Calculations on MgSn2 (C2/m) (on the lattice of InSn2) with DFT-r2SCAN yield a mean nearest-neighbor separation of 3.203 Å and an average nearest-neighbor distance at the 12-coordinate Mg site of 3.274 Å.

With LAK, we obtain for GeSnO3 (R-3) (at the lattice parameters of CdSnO3) a computed minimum direct energy gap of 1.688 eV.

With DFT-PBEsol, we obtain for Mn3FeAl6 (Amm2) a mean interatomic distance between manganese and its 8 nearest neighbouring atoms of 2.504 Å.

Calculations on ordered GaP0.25Sb0.75 (Cmmm) with SCAN yield a N(E) within ~0.2 eV of EF of 0.491 states/eV per atom.

Calculations on molybdenum aluminum boride (MoAlB4) (P6/mmm) with rVV10 yield a N(E) within ~0.2 eV of EF of 0.384 states/eV per atom.

With HISS, we obtain for WMo2 (P-1) (-1.5% biaxial strain in the (010) plane) a V/N of 15.2 Å³ per atom.

With B3LYP, we obtain for ordered Al0.5In0.5P (Cm) a computed band gap of 2.80 eV. Measurements on Al0.5In0.5P (alloy, F-43m) find a smallest direct gap of 2.69 eV (film, 5 K).

With mBJ, we obtain for MgGeN2 (magnesium germanium nitride) (R-3m) a computed minimum direct energy gap of 4.236 eV. In the lab, MgGeN2 (Pna21) shows a band gap of 4.28 eV (film, optical transmittance).

With DFT-HSE06, we obtain for W2N (ditungsten nitride) (Pmmn) a V/N of 11.9 Å³ per atom.

Calculations on Tl3In2Cl2Br3 (Cm) (biaxial ε∥ = -2.4%, (001) plane) with DFT-PBEsol (remark: without LO-TO splitting) yield a highest Γ-point phonon frequency of 133 cm-1.

With DFT-PBEsol, we obtain for the Au-Sn compound AuSn2 (Pnnm) a N(E) within ~0.2 eV of EF of 0.338 states/eV per atom.

Calculations on AuInPd2 (P4/mmm) with PET-OMat-S (machine-learned potential) yield an elastic stiffness coefficient c11 of 129.8 GPa, an elastic stiffness coefficient c12 of 141.1 GPa, an elastic stiffness coefficient c13 of 113.5 GPa, an elastic stiffness coefficient c33 of 184.0 GPa and an elastic stiffness coefficient c44 of 50.11 GPa.

With DFT-r2SCAN, we obtain for ZB gallium arsenide (+1.2% uniaxial deformation along [111]) a computed band gap of 0.83 eV. Experiment gives unstrained GaAs (F-43m) a band gap of 1.42 eV (300 K, bulk).

With DFT-PBEsol, we obtain for the Ta-Ni-Au compound Ta2NiAu (P4mm) a V/N of 15.7 Å³ per atom.

Calculations on the Ba-Cu-Al compound BaCuAl2 (R-3m) with DFT-r2SCAN yield a resistivity ρ at 300 K of 30.0 μΩ·cm.

With DFT-PBEsol, we obtain for the Ba-Sr-Zn-In compound BaSr3Zn4In4 (Pm) a N(E) within ~0.4 eV of EF of 0.549 states/eV per atom, a Hill shear modulus of 23.02 GPa, an isotropic Young's modulus in the Voigt–Reuss–Hill (VRH) scheme of 57.95 GPa, a highest Γ-point phonon frequency of the simulation cell of 156.2 cm-1, an E_mix (ref. BaZnIn and SrZnIn, both C2/m) of 5.070 meV/atom and a ν_VRH of 0.259.

With DFT-PBEsol, we obtain for NaIF2 (P63/mmc) a computed band gap of 0.43 eV.

Calculations on barium platinum silicide (BaPtSi3) (I4mm) with DFT-r2SCAN yield a heat of formation of -0.64 eV atom⁻¹.

Calculations on the Mg-Ir-Cu compound Mg4IrCu3 (P4/mmm) with PET-MAD-S 1.6 (machine-learned potential) yield a V/N of 14.9 Å³ per atom.

Calculations on La2InSi (Fm-3m) with WC yield a N(E) within ~0.2 eV of EF of 0.884 states/eV per atom and a mean Fermi speed of 3.839 10⁵ m/s.

With optPBE-vdW, we obtain for the Ti-Ni-Al compound Ti2NiAl8 (P4/mmm) a heat of formation of -0.42 eV atom⁻¹.

With DFT (LDA), we obtain for tin mercury lead sulfide (Sn3Hg2PbS6) (P-31m) a heat of formation of -0.36 eV atom⁻¹.

With HSEsol, we obtain for titanium palladium silicide (TiPd5Si4) (P4/mmm) a computed band gap of 0.00 eV.

Calculations on Ru5Ni (P-6m2) (at 5 GPa) with HSEsol yield a N(E) within ~0.2 eV of EF of 0.648 states/eV per atom.

Calculations on strontium hafnium fluoride (SrHfF6) (R-3m) with SevenNet-0 (machine-learned potential) yield a V/N of 14.6 Å³ per atom. Measurements on SrHfF6 (P21/c) find a volume of 15.94 Å³/atom (293 K, diffraction).

With DFT-PBEsol, we obtain for lithium yttrium sulfide (LiYS2) (I-42d) (remark: without LO-TO splitting) a highest Γ-point phonon frequency of 329 cm-1.

With DFT-r2SCAN, we obtain for MgZr3As (Pm-3m) a lowest zone-centre optic mode frequency (negative when imaginary) of -68.46 cm-1.

With HSEsol, we obtain for TaWGeSi3 (P4mm) a V/N of 14.1 Å³ per atom.

With DFT-HSE06, we obtain for Ge4S2SeTe (C2/m) a computed band gap of 0.38 eV.

With OFR2, we obtain for lanthanum yttrium oxide (LaYO4) (Cm) a directional harmonic mean hole mass ⟨1/mh*⟩⁻¹ of 1.584 mₑ.

Calculations on barium cobalt gold nitride (Ba2CoAuN) (P4/mmm) (at a pressure of 1.5 GPa) with DFT (LDA) yield a V/N of 21.4 Å³ per atom.

Calculations on the Rh-Cu-Al compound RhCu2Al (F-43m) with BEEF-vdW yield a V/N of 13.2 Å³ per atom.